We ran AM05 on Mg$_{5}$ZnTeS$_{2}$Se$_{3}$ (P1) and found that its atomic volume is 25 A^3/atom. When Nb3Ru4Mo (P4/mmm) is calculated with PBEsol (remark: without LO-TO splitting), the top zone-centre optical mode is 193 cm⁻¹. When Cu$_{2}$Ge (Fm$\bar{3}$m) is calculated with PET-OMat-S (machine-learned potential) (remark: without LO-TO splitting), the top zone-centre optical mode is 222 cm⁻¹. When HfOTe (P4/nmm) is calculated with HSE06, the theoretical minimum direct band gap is 1.949 eV. When Sc$_{2}$GeTe (P6$_{3}$/mmc) (uniaxially strained by +1.2% along [11$\bar{2}$0]) is calculated with r2SCAN, the atomic volume is 24 A^3/atom. We ran HSE06 on Ba$_{4}$Pt$_{2}$ZnCuSb$_{4}$ (Imm2) (uniaxially strained by -1% along [001]) and found that its electronic density of states near the Fermi level (within about 0.4 eV) is 0.135 states/eV per atom, its strain-induced change in total energy is 0.781 meV per atom and its applied uniaxial stress (σ > 0 for tension) is -0.914 GPa. We ran HSE06 on Ga$_{2}$AlN$_{3}$ (P6$_{3}$mc) and found that its theoretical minimum direct band gap is 3.850 eV. When Ga2AlN3 (alloy, P63mc) is measured, the band gap is 4.09 eV (film, photoluminescence peak). We ran LDA on K$_{3}$Al$_{2}$GaSb$_{3}$H$_{3}$ (Cm) (remark: doubtful: it includes the strain energy of another functional's geometry) and found that its excess enthalpy over a mechanical mixture of R3m KAlSbH and R3m KGaSbH is 1.486 meV per atom. When LiHg2AlSe4 (I-4) is calculated with PET-MAD-S 1.6 (machine-learned potential), the E$_{form}$ is -0.8 eV/atom. We ran PET-OMat-S (machine-learned potential) on LaNiO$_{4}$ (P$\bar{1}$) (remark: without LO-TO splitting) and found that its top zone-centre optical mode is 816 cm⁻¹. We ran HSE06 on VRh (P2/m) and found that its electronic density of states near the Fermi level (within about 0.2 eV) is 0.458 states/eV per atom. When ScPtCd (I4mm) is calculated with r2SCAN, the electronic density of states near the Fermi level (within about 0.2 eV) is 0.287 states/eV per atom, the mean magnitude of the group velocity on the Fermi surface is 6.046 10⁵ m/s, the isotropically averaged Drude plasma energy is 4.030 eV, the intraband plasma frequency ω$_{p}$ (E ∥ ab) is 4.607 eV, the bare c-axis plasma frequency ω$_{p}$,c is 2.505 eV and the product of resistivity and electron mean free path, averaged over directions is 19.86 10⁻¹⁶ Ω m². We ran PBEsol on Al$_{2}$Y (I4/mmm) (in the Mg$_{2}$Y lattice) and found that its average nearest-neighbor distance is 3.105 Å and its average of the 12 shortest interatomic distances from the Al site is 3.253 Å. We ran LDA on Ni2AuSn2 (P3m1) and found that its atomic volume is 16 A^3/atom. We ran PBEsol on PdAl$_{2}$ (Fm$\bar{3}$m) (shear strain of +4.5% between the [110] and [001] directions) and found that its electronic density of states near the Fermi level (within about 0.2 eV) is 0.384 states/eV per atom, its mean magnitude of the group velocity on the Fermi surface is 10.43 10⁵ m/s, its strain-induced change in total energy is 3.646 meV per atom and its shearing stress is 1.702 GPa. We ran PET-OMAD-S (machine-learned potential) on Mg3Ge2CN6 (C2/m) and found that its atomic volume is 12 A^3/atom. We ran PBEsol on YHfCu$_{4}$ (P4/mmm) and found that its electronic density of states near the Fermi level (within about 0.2 eV) is 0.444 states/eV per atom, its G$_{Hill}$ is 40.53 GPa, its Hill-averaged Young's modulus is 109.0 GPa, its C11 is 134.9 GPa, its C12 is 106.6 GPa and its C13 is 99.31 GPa. We ran LDA on In$_{2}$SeBr$_{6}$ (I4/m) and found that its atomic volume is 28 A^3/atom. We ran PBEsol on Ti$_{2}$AgAl$_{3}$ (R$\bar{3}$m) and found that its bulk modulus is 122 GPa. When Sb2SSeTe (P21/m) (under biaxial strain of +3% in the (010) plane) is calculated with rVV10, the lowest q = 0 optical phonon frequency ν$_{opt}$ (minus sign if imaginary) is 36.47 cm⁻¹. We ran HSE06 on Sn$_{2}$Si$_{3}$C$_{4}$Ge (P3m1) (uniaxially strained by +1% along [11$\bar{2}$0]) and found that its theoretical energy band gap is 0.0 eV. When GeF$_{4}$ (I$\bar{4}$3m) (external pressure of 3 GPa) is calculated with r2SCAN+D3(BJ) (remark: without LO-TO splitting), the top zone-centre optical mode is 761 cm⁻¹. We ran r2SCAN on ScRhPtAu (Pmmm) and found that its electronic density of states near the Fermi level (within about 0.2 eV) is 0.747 states/eV per atom, its mean magnitude of the group velocity on the Fermi surface is 3.506 10⁵ m/s, its isotropically averaged Drude plasma energy is 4.338 eV and its product of resistivity and electron mean free path, averaged over directions is 11.28 10⁻¹⁶ Ω m². When Ti3SnC (Pm-3m) is calculated with PET-OMat-S (machine-learned potential), the lowest q = 0 optical phonon frequency ν$_{opt}$ (minus sign if imaginary) is 161.9 cm⁻¹. When antiperovskite Co3MgC (Pm-3m) is calculated with PBEsol (remark: without LO-TO splitting), the top zone-centre optical mode is 622 cm⁻¹. We ran PBEsol on CaZn3O4 (R-3m) and found that its total (electronic + ionic) dielectric constant is 25. We ran PBEsol on Ge$_{5}$C (P3m1) (remark: doubtful) and found that its ρ(300 K) is 66 μΩ cm. We ran PBEsol on Sc$_{2}$S$_{3}$ (C2/m) (-2.25% strain along the [010] axis, no transverse cell relaxation) and found that its strain-induced change in total energy is 4.601 meV per atom and its applied uniaxial stress (σ > 0 for tension) is -3.240 GPa. When In2Ga3As4Sb (R3m) (+2% biaxial strain in the (0001) plane) is calculated with r2SCAN, the strain-induced change in total energy is 7.870 meV per atom and the mean in-plane stress σ$_{∥}$ (positive = tensile) is 2.323 GPa. We ran SOGGA11 on In$_{2}$SnGeBi$_{2}$ (Pm) and found that its electronic density of states near the Fermi level (within about 0.4 eV) is 0.552 states/eV per atom and its excess enthalpy over a mechanical mixture of I4mm InSnBi and I4mm InGeBi is 16.69 meV per atom. When LuScB$_{4}$ (Pmmm) is calculated with TM, the theoretical energy band gap is 0.0 eV. We ran DSH on InGaZnO$_{4}$ (R3m) and found that its theoretical energy band gap is 4.1 eV. In experiments on InGaZnO4 (R-3m), the band gap is 3.5 eV (single crystal).